Compound; Symmetry; Theory; Remark; V/N [Å³/atom]; measured
carlinite (Tl2S); -; GGA-PBE; -; 33.0; volume = 28.91 Å³/atom (diffraction)
C40 NbSi2; P6222; r²SCAN; -; 14.6; volume = 14.60 Å³/atom (diffraction)
wurtzite-stannite Cu2CdSiS4; -; BEEF-vdW; -; 20.0; volume = 19.24 Å³/atom (diffraction)
AgI; F-43m; HSE06+D3; -; 33.8; volume = 34.31 Å³/atom (diffraction)
alpha-MoSi2; I4/mmm, no. 139; PET-OMATPES (a learned potential that was trained on r2SCAN), at its own relaxed structure and not DFT's; -; 13.4; volume = 13.42 Å³/atom (diffraction)
B2 ZrCo; Pm-3m, no. 221; MS2; -; 16.3; volume = 16.09 Å³/atom (diffraction)
D03 Fe3Ga; Fm-3m; GGA-PBE; -; 11.9; Fe3Ga (Pm-3m): volume = 12.67 Å³/atom (diffraction)
AuTeI; P2_1/c, no. 14; rev-vdW-DF2; -; 32.8; volume = 32.36 Å³/atom (diffraction)
TmPO4; I41/amd; rVV10; -; 11.9; volume = 11.62 Å³/atom (diffraction)
bcc Ta; -; r2SCAN0; -; 18.0; volume = 18.06 Å³/atom (diffraction)
ilmenite NiTiO3; R-3, no. 148; LDA; -; 9.4; volume = 10.08 Å³/atom (diffraction)
half-Heusler TiNiSn; F-43m, no. 216; vdW-DF-cx; -; 16.9; volume = 17.44 Å³/atom (diffraction)
chalcopyrite CuInS2; I-42d; GGA-PBE; -; 21.9; volume = 21.04 Å³/atom (diffraction)
cubic Sc2O3; Ia-3; LDA; -; 11.4; volume = 11.96 Å³/atom (diffraction)
BaMn2As2; I4/mmm, no. 139; revTPSS; -; 21.8; -
L12 Fe3Pt; Pm-3m, no. 221; vdW-DF2; -; 14.1; volume = 12.97 Å³/atom (diffraction)
chalcopyrite TlCuSe2; -; r2SCAN-L; -; 26.2; volume = 24.81 Å³/atom (diffraction)
GaAs; -; r2SCAN-L; -; 23.1; volume = 22.59 Å³/atom (diffraction)
KV2O4(IO3)3; Ima2, no. 46; vdW-DF3-opt2; -; 14.6; volume = 15.30 Å³/atom (293 K, diffraction)
211 MAX phase V2AlC; -; r²SCAN; -; 11.8; -
AlB2-type ZrB2; P6/mmm, no. 191; LDA; -; 9.9; volume = 10.18 Å³/atom (diffraction)
3R-ZrCl2; -; BLYP; it relaxed far from the starting structure; 38.5; volume = 21.33 Å³/atom (diffraction)
B1 LiBr; -; optB86b-vdW; -; 20.3; volume = 20.81 Å³/atom (diffraction)
rutile-type CrO2; -; BLYP; -; 9.9; volume = 9.50 Å³/atom (diffraction)
Zn2Te3O8; C2/c, no. 15; RPBE; it relaxed far from the starting structure; 19.4; volume = 14.82 Å³/atom (diffraction)
Sr4V2O4(Se2O5)(SeO3)4; Fdd2, no. 43; GGA-PBE; -; 16.1; volume = 14.90 Å³/atom (296 K, diffraction)
Cs2CdGe3Se8; P2_12_12_1, no. 19; LAK; -; 33.7; volume = 31.10 Å³/atom (293 K, diffraction)
alpha-Bi2O2(SeO3); Aem2, no. 39; revPBE; -; 18.4; volume = 15.91 Å³/atom (293 K, diffraction)
Hf2InC MAX phase; -; LAK; -; 18.2; -
orthorhombic Cs2SO4; -; r²SCAN; -; 20.3; volume = 20.00 Å³/atom (diffraction)
LuNi2B2C; I4/mmm, no. 139; r²SCAN; -; 10.4; -
zabuyelite (Li2CO3); C2/c, no. 15; r2SCAN+D4; -; 9.5; volume = 9.74 Å³/atom (diffraction)